First-principles data

[r2SCAN] intermetallic Zr3Al2 [P42/mnm, no. 136]: energy of formation = -0.44 eV/atom; vs measured: formation enthalpy -245 kJ/mol (tetragonal Al2Zr3 type (tP20), 298 K, solution calorimetry in liquid Al)
[PBEsol] intermetallic Sc6FeCo [Amm2, no. 38]: energy of formation = -0.16 eV/atom
[r2SCAN] potassium thallium fluoride (KTlF4) [P-6, no. 174]: energy of formation = -2.37 eV/atom
[r2SCAN] cesium gallium telluride (CsGaTe2) [Immm, no. 71]: energy of formation = -0.86 eV/atom